CuNbPtRu (Pmmm) by r²SCAN => mean atomic volume 14.4 Å³/atom
C$_4$H$_{14}$Al$_2$N$_2$O$_{10}$P$_2$ (P2$_1$/c) by r2SCAN+rVV10 => mean atomic volume 8.2 Å³/atom [lab value: volume = 8.56 Å³/atom (293 K, diffraction)]
GaLaSc (P4/nmm) by r²SCAN => mean atomic volume 26.8 Å³/atom
rock-salt CV by r²SCAN => mean atomic volume 8.9 Å³/atom [lab value: volume = 9.14 Å³/atom (diffraction)]
Ir$_3$La$_2$Si$_4$Ti (P-4m2) by r²SCAN => mean atomic volume 18.2 Å³/atom
BaLaNbO$_6$Sr (P222) by r²SCAN => mean atomic volume 15.8 Å³/atom
SiZnZr$_2$ (Amm2) by r²SCAN => mean atomic volume 18.4 Å³/atom
FrAgH2 (Fd-3m) by r²SCAN => mean atomic volume 20.4 Å³/atom
Nb$_4$Zn$_5$ (I4/mmm) by r²SCAN => mean atomic volume 16.0 Å³/atom
Ca$_2$GePd$_3$ (R-3m) by r²SCAN => mean atomic volume 18.7 Å³/atom
HfKS$_3$ (C2/c) by r2SCAN+rVV10 => mean atomic volume 25.8 Å³/atom
Al$_4$MgPd$_2$Sc (Amm2) by r²SCAN => mean atomic volume 17.2 Å³/atom
Ba$_4$Cr$_2$S$_9$U (P321) by r2SCAN+rVV10 => mean atomic volume 24.6 Å³/atom
Ac$_3$Mg$_2$O$_9$Ta (P-3m1) by r²SCAN => mean atomic volume 13.1 Å³/atom
C$_{12}$H$_8$N$_2$O$_5$ (C2/c) by r2SCAN+rVV10 => mean atomic volume 9.9 Å³/atom
As$_2$Cl$_3$PSr$_6$ (C2/m) by r2SCAN+rVV10 => mean atomic volume 30.2 Å³/atom
Ba$_3$Cu (P4/mmm) by r²SCAN => mean atomic volume 46.3 Å³/atom
Li3FeHP2O8 (P-1) by r2SCAN+U => mean atomic volume 9.5 Å³/atom
BCoNSc (P4/nmm) by r²SCAN => mean atomic volume 9.9 Å³/atom
C$_{12}$H$_{13}$NO (P2$_1$) by r2SCAN+rVV10 => mean atomic volume 8.6 Å³/atom
AlRh$_6$Ti$_5$ (Immm) by r²SCAN => mean atomic volume 14.5 Å³/atom
SrGeN (P4/nmm) by r²SCAN => mean atomic volume 18.6 Å³/atom
Br$_7$Hg$_2$Na$_2$Rb (Imm2) by r2SCAN+rVV10 => mean atomic volume 30.7 Å³/atom
InTh$_2$ (I4/mcm) by r²SCAN => mean atomic volume 30.8 Å³/atom